According to r²SCAN, SSiSr3 (Pm-3m, no. 221) has a density of 3.090 g/cm³, a mean distance to the nearest neighbour of 3.020 Å, a lattice constant a of 5.578 Å and a mean distance from the Si site to its 12 nearest neighbours of 3.944 Å.
According to LDA, Re4TiW2 (I4mm, no. 107) has a calculated band gap of 0.00 eV.
According to vdW-DF-C09, Mo5NbTa4 (P4/mmm, no. 123) has a density of states within about 0.2 eV of the Fermi level of 0.652 states/eV per atom.
According to r²SCAN, Ni5PtSi3 (Amm2, no. 38) has a formation energy of -0.53 eV/atom.
Experimentally, unstrained La2NiO4 (P42/ncm) has an ordered moment of 1.7 μB (for Ni, roughly). According to r²SCAN, La2NiO4 (I4/mmm, no. 139) (+1.8% shear deformation between [100] and [001]) (remark: not the ground state) has a density of states within about 0.2 eV of the Fermi level of 0.035 states/eV per atom, a spin polarisation near the Fermi level of 38.97 %, a largest spin moment on one atom of 1.659 μB, an energy relative to the unstrained cell of 0.982 meV/atom and a shear stress of 1.300 GPa.
At the LDA level, LiNbRu2 (Fm-3m, no. 225) (constrained to the NbRu2Zn lattice) shows a density of states within about 0.2 eV of the Fermi level of 0.855 states/eV per atom and a mean Fermi velocity of 3.709 10⁵ m/s.
At the PBEsol level, Fe2Co3Ga (P-3m1) (+2% biaxial strain in the (0001) plane) (remark: doubtful) shows an energy relative to the unstrained cell of 11.80 meV/atom.
At the PBEsol level, LiMnN (Pmn21, no. 31) shows a density of states within about 0.2 eV of the Fermi level of 0.312 states/eV per atom, a spin polarisation near the Fermi level of -27.88 % and a largest spin moment on one atom of 0.933 μB.
According to r²SCAN+rVV10, Fe4STe3 (P4mm, no. 99) has a net magnetic moment of 1.39 μB/atom.
At the HSE06 level, CaLa2O4 (Fd-3m) (on the lattice of CaY2O4) shows a mean distance to the nearest neighbour of 2.227 Å and a mean distance from the La site to its 6 nearest neighbours of 2.337 Å.
At the r²SCAN level, AuBiRb2 (Cmcm, no. 63) shows a calculated band gap of 1.16 eV.
At the HSE06 level, CdSc6SiZn4 (Cmmm, no. 65) shows a volume of 19.1 Å³/atom.